Mn2Au5 (C2/m): theory against experiment

Volume. Experiment gives 16.67 Å³/atom (diffraction). Calculations give 17.04 Å³/atom with PBE, 16.39 Å³/atom with PBEsol, 17.04 Å³/atom with PET-OMat-S (machine-learned potential) and 16.84 Å³/atom with r²SCAN.